Simulation summary

We ran PET-MAD-S 1.6 (machine-learned potential) on orthorhombic Ru<sub>3</sub>Si<sub>2</sub>B<sub>2</sub> (Cmmm, #65) (remark: without LO-TO splitting) and found that its highest phonon wavenumber at q = 0 (without LO–TO splitting) is 1055 cm^-1.
When tetragonal Co<sub>5</sub>AlSi<sub>4</sub> (P4/mmm, #123) is calculated with HSE06 hybrid DFT, the calculated E<sub>gap</sub> is 0.00 eV.
When AgCrF5 (Immm) (spins alternating (110) planes) is calculated with DFT (PBEsol), the cell volume per atom is 14.5 A^3/atom.
When cubic ordered W<sub>0.125</sub>Mo<sub>0.875</sub> (Fm-3m, #225) is calculated with HSE06 hybrid DFT, the calculated E<sub>gap</sub> is 0.00 eV.
We ran HSE06 hybrid DFT on triclinic ordered ZnSiAs<sub>0.5</sub>PSb<sub>0.5</sub> (P1, #1) (remark: doubtful: it includes the strain energy of another functional's geometry) and found that its ΔH<sub>f</sub> is -0.23 eV per atom.
We ran HSE06 hybrid DFT on orthorhombic ZrSnSe<sub>4</sub> (Imm2, #44) and found that its calculated E<sub>gap</sub> is 0.91 eV.
We ran rVV10 on triclinic C<sub>11</sub>H<sub>8</sub>BrN<sub>3</sub>O (P-1, #2) (P = 2 GPa) (remark: doubtful) and found that its CBM effective mass is 2.55 m0.
When CuGeBiSe (R3m) is calculated with MACE-MPA-0 (machine-learned potential), the incompressibility is 47 GPa.
When orthorhombic Ta<sub>3</sub>W<sub>3</sub>Mo<sub>2</sub> (Immm, #71) is calculated with DFT (PBEsol), the elastic Debye temperature θ<sub>D</sub> is 348.9 K.
When trigonal Ni<sub>6</sub>SiC<sub>2</sub>F<sub>6</sub> (P-31m, #162) is calculated with revTPSS (remark: doubtful: the gap is so narrow that the bands may be crossed or inverted), the calculated min. direct gap is 0.078 eV.
We ran r2SCAN meta-GGA on orthorhombic Ta<sub>5</sub>VCo<sub>10</sub> (Immm, #71) (+3% (001) biaxial strain) (remark: doubtful: it relaxed to a cell whose proportions differ from the given one's by over 8%) and found that its cell volume per atom is 13.4 A^3/atom.
We ran optB88-vdW on rhombohedral ordered GeS<sub>0.5</sub>Te<sub>0.5</sub> (R3m, #160) (-1.5% (0001) biaxial strain) and found that its lowest ω<sub>opt</sub>(Γ) (< 0 if imaginary) is 61.69 cm^-1.
We ran r2SCAN meta-GGA on trigonal Ba<sub>3</sub>SrNb<sub>2</sub>O<sub>9</sub> (P-3m1, #164) (-1.2% [11-20] uniaxial strain) and found that its total energy per atom referenced to zero strain is 1.252 meV atom⁻¹ and its tension-positive uniaxial stress is -1.953 GPa.
When trigonal PdNiIn<sub>2</sub> (P3m1, #156) is calculated with PET-OMat-S (machine-learned potential), the ΔH<sub>f</sub> is 0.06 eV per atom.
Experimentally, MoF6 (Pnma) has a volume of 14.84 Å³/atom (diffraction). When trigonal MoF<sub>6</sub> (P-31m, #162) is calculated with HSE06+D3 (remark: doubtful: two programs disagree under rev-vdW-DF2), the cell volume per atom is 15.2 A^3/atom.
We ran r2SCAN meta-GGA on tetragonal Cs<sub>2</sub>N<sub>3</sub>Br (P4/mbm, #127) and found that its cell volume per atom is 27.8 A^3/atom.
When TaNbCo4 (P-3m1) (P-3m1 order with 62% unlike pairs) is calculated with HSE12s, the density of electronic states g(E) within roughly 0.4 eV on either side of the Fermi level is 0.421 states/eV per atom, the spin polarization near the Fermi level is 8.88 % and the largest single-site spin moment (m<sub>max</sub>) is 2.328 μ_B.
We ran SCAN on cubic Pd<sub>6</sub>Mg<sub>2</sub>B (Fm-3m, #225) and found that its density of electronic states g(E) within roughly 0.2 eV on either side of the Fermi level is 0.325 states/eV per atom.
We ran WC on orthorhombic Ag<sub>2</sub>HgSnS<sub>2</sub>Te<sub>2</sub> (Aem2, #39) (remark: doubtful: it includes the strain energy of another functional's geometry) and found that its ΔH<sub>f</sub> is -0.14 eV per atom.
We ran Stillinger-Weber (force field) on hexagonal ordered Hg<sub>0.5</sub>Zn<sub>0.5</sub>Te (P6<sub>3</sub>mc, #186) and found that its c<sub>44</sub> is 13.70 GPa, its Poisson's ratio from the Hill-averaged bulk and shear moduli is 0.341, its longitudinal wave velocity of the polycrystalline aggregate is 3.179 km/s, its S-wave velocity of the polycrystalline material is 1.562 km/s and its elastic Debye temperature θ<sub>D</sub> is 166.4 K.
We ran r²SCAN+rVV10 on monoclinic ordered Ba<sub>0.5</sub>Sr<sub>0.5</sub>Tl<sub>2</sub>Te<sub>2</sub> (P2/m, #10) and found that its cell volume per atom is 37.1 A^3/atom.
We ran r2SCAN meta-GGA on Hf6MnAsP (P-6) (spins alternating (10-10) planes) (remark: doubtful) and found that its magnetic moment per atom is 0.00 μ_B/atom.
We ran N12 on TiMo3Se2Te6 (P3m1) and found that its density of electronic states g(E) within roughly 0.4 eV on either side of the Fermi level is 0.345 states/eV per atom.
We ran r²SCAN+D3(BJ) on triclinic P<sub>8</sub>Se<sub>11</sub>O (P1, #1) and found that its cell volume per atom is 24.4 A^3/atom.